Crystal; Symmetry; Case; expt.; Functional; Atomic volume [Å³/atom]
InAlN2; Cm, #8; -; -; PET-OMat-S (machine-learned potential); 13.1
HfWO4; Pmn2_1, #31; at 2 GPa; -; GGA-PBE; 12.1
rock-salt CdTe; Fm-3m; -; CdTe (F-43m): volume 34.01 Å³/atom (diffraction); DFT-LDA; 25.9
SnGe; F-43m; -; -; rev-vdW-DF2; 30.3
GeSi2O6; C222, #21; +1.6% biaxial strain in the (010) plane; -; PBE+D3(BJ); 14.9
zinc tin nitride; R3m, #160; +1% biaxial strain in the (0001) plane; -; GGA-PBEsol; 13.7
magnesium sulphide; P6_3mc, #186; at 1.5 GPa; MgS (Fm-3m) at ambient pressure: volume 17.61 Å³/atom (diffraction); CHGNet 0.3.0 (machine-learned potential); 22.4
Mn3SnN; P-4m2; -; -; MACE-MPA-0 (machine-learned potential); 12.5
CdInGe; F-43m; -; -; PET-OMAD-S (machine-learned potential); 24.6
strontium copper tungstate; I4/m, #87; -1.5% uniaxial strain along [100]; unstrained Sr2CuWO6 (I4/m): volume 12.40 Å³/atom (diffraction); GGA-PBE; 12.8
In4Ga2P3As3; Cm, #8; +1% uniaxial strain along [001]; -; r²SCAN; 25.2
Cu; Fm-3m; -; volume 11.58 Å³/atom (diffraction); GGA-PBE; 12.0
Mg2AgLi; Fm-3m; at 8 GPa; -; GGA-PBEsol; 15.9
In2GaAlS6; P-6m2, #187; at 1 GPa; -; GGA-PBEsol; 20.4
NaLiSn4As4; P2/m, #10; +0.8% biaxial strain in the (001) plane; -; r²SCAN; 25.2
Ni3C; R-3c; -; -; PW91; 9.9
indium(III) nitride; P6_3/mmc, #194; -; InN (P63mc): volume 15.39 Å³/atom (diffraction); GFN1-xTB (tight binding); 15.2
CSiO4; Imm2; at 7.5 GPa; -; GGA-PBE; 11.7
tetragonal strontium hafnate; -; -; -; MACE-MPA-0 (machine-learned potential); 13.9
B1 beryllium telluride; -; -; -; r²SCAN; 19.3
Mn2HfO4; P4_122, #91; -; -; PBE+U; 13.0
CoPtTe2; P-3m1; -; -; GGA-PBE; 19.9
InBiGaAlSb4; Aem2, #39; -; -; PET-OMat-S (machine-learned potential); 35.3
RuCoNiSi6; P3m1, #156; +2% biaxial strain in the (0001) plane; -; MACE-MPA-0 (machine-learned potential); 14.1
Zr3HfO8; Amm2; -; -; GGA-PBEsol; 11.0
RuNiCu; I4mm, #107; +0.5% uniaxial strain along [100]; -; PET-MAD-S 1.6 (machine-learned potential); 11.9
Zn6S5Se; P3m1, #156; -; -; PBE+D3(BJ); 19.9
AlSbO4; P3121; -; -; PET-MAD-S 1.6 (machine-learned potential); 15.5
YVN2Br2; R3m; at 1.5 GPa; -; PET-OMAD-S+D3(BJ) (machine-learned potential); 16.5
CdSe5; Pmn2_1, #31; -; -; PBE+D4; 31.9
hafnium germanate; Pmn2_1, #31; -0.8% biaxial strain in the (001) plane; unstrained HfGeO4 (I41/a): volume 10.34 Å³/atom (diffraction); GGA-PBEsol; 17.6
Ba2SrCaTi4O12; I4/mmm, #139; -2% biaxial strain in the (110) plane; -; rigid-ion Morse (force field); 12.1